* PtGe2 (Pnnm), (110) surface: PBE WF 4.31 eV
* Ti3Au2C2 (R-3m), (0001) slab: r2SCAN+rVV10 WF 3.73 eV
* RaCuP (P63/mmc), (10-12) surface: r2SCAN+rVV10 WF 2.59 eV
* AcNiGe2 (Cmcm), (110) surface, no spin: r2SCAN WF 2.74 eV
* purple plague (AuAl2), (100) slab: PBE WF 4.49 eV
* B2 HfRu, (211) slab: PBE WF 3.53 eV
* CsCu2Se2 (I4/mmm), (101) slab: PBE WF 4.47 eV
* CsNaPd4As4 (Pmc21), (100) surface: r2SCAN WF 0.90 eV
* BaAuSb (P63/mmc), (10-12) slab: PBE WF 3.40 eV
* calcium nickel nitride (CaNiN) (P42/mmc), (001) slab, ISPIN = 1: r2SCAN+rVV10 WF 2.24 eV
* SrAl4 (I4/mmm), (110) surface: r2SCAN+rVV10 WF 3.76 eV; vs expt.: SrAl4 (body-centred tetragonal, I4/mmm): work function 3.05 eV (film, (001) face, UPS secondary electron cutoff)
* V6C2N (P-31m), (10-11) slab: r2SCAN WF 3.16 eV
* Ba2Pd3Ge (R-3m), (10-11) surface: r2SCAN WF 1.70 eV
* SrCuSi (P63/mmc), (10-12) slab: r2SCAN WF 3.45 eV
* Rb2Ti2As2H (I4/mmm), (001) slab: r2SCAN+rVV10 WF 2.17 eV
* half-Heusler LaPtBi (F-43m), (100) surface: PBE WF 3.68 eV
* Pd6P (I4/mmm), (112) slab: r2SCAN WF 5.02 eV
* B2 TiRu, (211) slab: r2SCAN+rVV10 WF 3.75 eV
* Ni3Cu2Be4Zn2 (I4/mmm), (001) slab, ISPIN = 1: r2SCAN WF 4.54 eV
* Na2Y3Au4 (I4/mmm), (001) slab: r2SCAN+rVV10 WF 2.60 eV
* Th3Si (Pm-3m), (110) surface: PBE WF 2.87 eV
* B2 LiMg (Pm-3m), (210) surface: r2SCAN+rVV10 WF 3.42 eV
* HfPd2 (I4/mmm), (112) surface: r2SCAN WF 3.99 eV
* Yb2Pd2Cd (P4/mbm), (201) surface: r2SCAN WF 3.33 eV
* BaAl4 (I4/mmm), (101) slab: r2SCAN+rVV10 WF 2.48 eV
* Ag10HgSb (C2), (001) slab: PBEsol WF 4.33 eV
* NaHf4Os3Au2 (P4/mmm), (001) slab: r2SCAN WF 1.70 eV
* KPa2As3 (P-3m1), (0001) surface: PBE WF 1.24 eV
* CaAuPb (Pmmn), (021) slab: r2SCAN WF 3.28 eV
* TiNiBi (F-43m), (110) slab: r2SCAN+rVV10 WF 4.21 eV
* ThCoSi (I41md), (110) surface: r2SCAN+rVV10 WF 3.44 eV
* PdPtSi (Pnma), (112) slab: r2SCAN WF 5.09 eV